Calculated properties

With DFT-HSE06, we obtain for MgScZnIn (space group F-43m) a DOS near EF (about ±0.4 eV) of 0.338 states/eV per atom.
With DFT-PBEsol, we obtain for CoNi4Cu3 (space group P2/m) a unit-cell edge length a of 4.297 Å, a unit cell dimension b of 2.460 Å and a c-axis length of 8.110 Å.
With optPBE-vdW, we obtain for the (110) surface of RuB (space group I41md) (4.0 Å film) a DOS near EF (about ±0.2 eV) of 0.629 states/eV per atom.
With GAM, we obtain for Ni2AgAl3(11-20) (space group P3m1) (6.9 Å thick layer) (remark: doubtful: it includes the strain energy of another functional's geometry) a surface formation energy of 1.85 J/m^2.
With SCAN+rVV10, we obtain for Ba4Au3 (space group R-3m) a theoretical VBM–CBM gap of 0.00 eV.
With DFT-HSE06, we obtain for Sc4SiTe3(100) (space group I4/mmm) (14.2 Å thick layer) a DOS near EF (about ±0.2 eV) of 0.481 states/eV per atom.
Calculations on CaCu2AlS4 (space group I-42m) with DFT-r2SCAN yield a DOS near EF (about ±0.4 eV) of 0.365 states/eV per atom.
Calculations on the point defect V_Rh^{0} in Ba5RhAu2 (space group Pbam) (32-atom supercell, referenced to the pure elements) with DFT-r2SCAN yield a defect formation enthalpy ΔHf of 1.02 eV.
Calculations on a neutral P vacancy (site 2 of 4) in Hf3ZrP4 (space group P3m1) (32-atom cell, from the pure elements) with MS-B86bl (remark: doubtful: it includes the strain energy of another functional's geometry) yield a defect formation enthalpy ΔHf of 3.80 eV.
Calculations on RhPt (space group P4/nmm) with rev-vdW-DF2 yield a DOS near EF (about ±0.2 eV) of 1.574 states/eV per atom and a ⟨vF⟩ of 3.533 10⁵ m/s.
With DFT-r2SCAN, we obtain for Sc5As4Se(110) (space group I4/m) (6.0 Å thick layer) an electron work function of 3.79 eV.
With DFT-HSE06, we obtain for the point defect Pb_Sn in SrIr2GaSn (space group Cmme) (1 out of 6) a DOS near EF (about ±0.4 eV) of 0.337 states/eV per atom.
Calculations on an ultrathin sheet of YFeF6 with DFT-r2SCAN yield a theoretical largest Eg near the Fermi energy of 2.793 eV and a theoretical electronic gap between occupied and empty levels of 2.793 eV.
With DFT-HSE06, we obtain for Ta2Co3Cu3(010) (space group Cm) (3.6 Å thick layer) a theoretical VBM–CBM gap of 0.00 eV.
With DFT-r2SCAN, we obtain for Au substituting for Zn in Rh4NiZnIn2 (space group P4/mmm) (1 in 4) a unit-cell edge length a of 4.385 Å, a c-axis length of 6.191 Å, a mean dopant-site bond length (CN = 8) of 2.755 Å and a relative change in volume per atom of 1.090 %.
With PBEsol+DMFT, we obtain for Mn4CrO8 (space group C2/m) (remark: not the ground state) a largest persistent d-electron local moment in the paramagnet of 4.797 μ_B and a largest instantaneous d-shell magnetic moment of 4.817 μ_B.
Calculations on the (001) surface of PuSi (space group Pnma) (5.6 Å film) with PBEsol+SOC yield a theoretical VBM–CBM gap of 0.00 eV.
With DFT-r2SCAN, we obtain for a neutral Rh vacancy in TaIrRh (space group P63/mmc) (36-atom cell) an average outward displacement of the defect's nearest neighbors of -0.109 Å and a largest atomic shift in the host crystal of 0.284 Å.
Experimentally, undoped Sn2TiO4 (P42/mbc) has a band gap of 1.5 eV (powder, surface photovoltage spectroscopy). Calculations on Pd substituting for Sn in Sn2TiO4 (space group P42/mbc) (1 in 8) with DFT-HSE06 yield a theoretical largest Eg near the Fermi energy of 0.878 eV, a theoretical electronic gap between occupied and empty levels of 0.722 eV, a total spin moment ms of the cell of 0.000 μ_B and a maximum local spin moment of 0.000 μ_B.
With DFT-r2SCAN, we obtain for LaScZn2(110) (space group P4/mmm) (4.9 Å thick layer) a DOS near EF (about ±0.2 eV) of 1.181 states/eV per atom.
With r2SCAN0, we obtain for polonium(IV) oxide (space group Fm-3m) a theoretical largest Eg near the Fermi energy of 3.504 eV and a theoretical electronic gap between occupied and empty levels of 3.504 eV.
Calculations on the (100) surface of CaIrSn (space group P4/nmm) (11.0 Å film) with MACE-MPA-0 (machine-learned potential) yield a surface formation energy of 0.77 J/m^2.
Calculations on the point defect Se_Te^{0} (next to 2 Mg and 2 Zn) in MgZn3SeTe3 (space group Cm) (32-site supercell) with r2SCANh yield a theoretical largest Eg near the Fermi energy of 2.049 eV and a theoretical electronic gap between occupied and empty levels of 2.049 eV.
Calculations on Sc2IrInO8 (space group Cmmm) with DFT-PBEsol yield a DOS near EF (about ±0.4 eV) of 0.437 states/eV per atom.
With DFT-r2SCAN, we obtain for the point defect Pd_Ru in FeSi-type RuGe (1 out of 16) a unit-cell edge length a of 4.862 Å, a mean dopant-site bond length (CN = 13) of 2.800 Å and a relative change in volume per atom of 0.512 %.
With DFT-r2SCAN, we obtain for the (100) surface of Sr2PtI (space group P21/m) (12.3 Å film) (remark: doubtful) a DOS near EF (about ±0.2 eV) of 0.360 states/eV per atom.
Calculations on the point defect P_N (site 2 of 3) in Nb3CN2 (space group P-6m2) (1 out of 16) with DFT-r2SCAN yield a DOS near EF (about ±0.4 eV) of 0.406 states/eV per atom.
Calculations on V5Ge(100) (space group Cmmm) (10.3 Å thick layer) with BLYP (remark: doubtful: it includes the strain energy of another functional's geometry) yield a surface formation energy of 1.85 J/m^2.
With DFT-PBEsol, we obtain for the (100) surface of MgCe2Ni2 (space group P4/mbm) (11.2 Å film) a DOS near EF (about ±0.2 eV) of 2.191 states/eV per atom, an electron spin polarization in an energy window around EF of 34.97 % and a maximum local spin moment of 0.713 μ_B.
With DFT-r2SCAN, we obtain for barium bismuth oxide (space group P-1) a ΔHf of -2.03 eV per atom.
Calculations on Sr2Pd2Al(100) (space group Fdd2) (7.7 Å thick layer) with DFT-PBEsol yield an electron work function of 3.02 eV.
Experiment gives bulk TeO2 (alpha-TeO2 (paratellurite), P41212) a smallest direct gap of 3.79 eV (powder, diffuse reflectance spectroscopy). With DFT-HSE06, we obtain for tellurium(IV) oxide(010) (space group Ima2) (13.1 Å thick layer) a theoretical min. direct gap of 3.851 eV.